AuLaGe (space group P6₃mc) by DFT-PBE (remark: doubtful) → N(E) within ~0.2 eV of EF 0.144 states/eV per atom
Sn₂SbAs (space group P4/mmm) by AM05 → theoretical bandgap 0.00 eV
NiZr₂ (space group I4/mcm), external pressure of 6 GPa by DFT-PBEsol → theoretical bandgap 0.00 eV [expt.: NiZr2 (I4/mcm) at ambient pressure: band gap = 0 eV (a metal, no gap)]
wurtzite AlN (space group P63mc), +1.2% uniaxial strain along [1-100] by DFT (r2SCAN) → strain energy per atom 1.560 meV per atom, uniaxial stress σ (positive in tension) 4.209 GPa
hexagonal NbB₂, external pressure of 6 GPa by DFT (r2SCAN) → V/N 9.1 Å3/atom
TaVC2 (space group P-6m2), on the lattice of TaNbC2 by DFT (r2SCAN) → ρλ figure of merit for basal-plane transport 12.23 10⁻¹⁶ Ω m², ρλ along the c-axis 6.228 10⁻¹⁶ Ω m²
ZrHfCN (space group P3m1) by DFT (r2SCAN) (remark: without LO-TO splitting) → highest phonon wavenumber at q = 0 (without LO–TO splitting) 698 1/cm
W₃Nb (space group Fm-3m) by DFT-PBEsol → N(E) within ~0.4 eV of EF 0.414 states/eV per atom, Hill shear modulus 131.1 GPa, Young's modulus E in the Hill approximation 341.9 GPa, highest Γ-point phonon frequency of the simulation cell 247.0 1/cm, enthalpy of mixing ΔH_mix with respect to pure Im-3m niobium and Im-3m tungsten -67.55 meV per atom, ν_VRH 0.304
B1 RbCl, external pressure of 2 GPa by PET-OMAD-S (machine-learned potential) → bulk modulus B0 26 GPa [expt.: RbCl (Fm-3m) at ambient pressure: bulk modulus = 15.6 GPa (ultrasonic)]
wurtzite ZnO (space group P6₃mc), under biaxial strain of +2% in the (0001) plane by AM05 → harmonic mean of the directional hole effective masses 0.427 m₀, strain energy per atom 5.784 meV per atom, mean in-plane normal stress in the tension-positive convention 4.131 GPa [expt.: unstrained ZnO (wurtzite, P63mc): hole mass = 0.59 m_e (single value)]
GeSSe (space group P3m1), [0001] axis strained uniaxially by -1% by PET-OMat-S+D3(BJ) (machine-learned potential) → strain energy per atom 0.028 meV per atom, uniaxial stress σ (positive in tension) -0.111 GPa
PbCl₂ (space group Fm-3m) by DFT-PBEsol → ν_VRH 0.366, longitudinal sound speed in the polycrystalline material 3.302 km s⁻¹, aggregate shear-wave velocity VS 1.518 km s⁻¹, Debye temperature from elastic wave velocities 168.4 K [expt.: PbCl2 (orthorhombic, Pnma): Poisson's ratio = 0.342 (298 K, Hill average of single-crystal constants, Brillouin scattering elastic constants), longitudinal speed of sound = 2.698 km/s (298 K, isotropic Hill average from single-crystal constants, Brillouin scattering elastic constants), transverse speed of sound = 1.323 km/s (298 K, isotropic Hill average from single-crystal constants, Brillouin scattering elastic constants), Debye temperature = 148.7 K (single crystal, 298 K, from elastic constants, isotropic Hill average from single-crystal elastic constants, Brillouin scattering)]